Simulation summary

| Formula | Space group | Functional | E_form [eV/atom] | expt. |
|---|---|---|---|---|
| Th3PdAl5 | P-62m | DFT-r2SCAN | -0.56 | - |
| Sc₂Co | I4/mcm, tetragonal | DFT-r2SCAN | -0.13 | formation enthalpy = -80.2 kJ/mol (give or take 0.02, by direct synthesis calorimetry) |
| 2H-silver cobalt oxide | - | r2SCAN+U | -0.94 | - |
| LiCuAl | Pnma, orthorhombic | DFT (LDA) | -0.23 | - |
| NiP₈ | C2/m, monoclinic | r2SCAN+rVV10 | -0.12 | - |
| Pd₃Ga | I4/mmm, tetragonal | DFT-r2SCAN | -0.47 | - |
| NaCaP | Pnma, orthorhombic | DFT-PBEsol | -0.81 | - |
| HfZr2B4Cl2 | P-3m1 | optB86b-vdW | -1.33 | - |
| Ba₂TiSiO₆ | Cm, monoclinic | r2SCAN+rVV10 | -3.29 | - |
| Rb2InSn3O8 | R-3m | DFT-r2SCAN | -1.74 | - |
| CuZnAl | F4̄3m, cubic | DFT-r2SCAN | -0.05 | - |
| PdBi2 | I4/mcm | r2SCAN+rVV10 | -0.16 | - |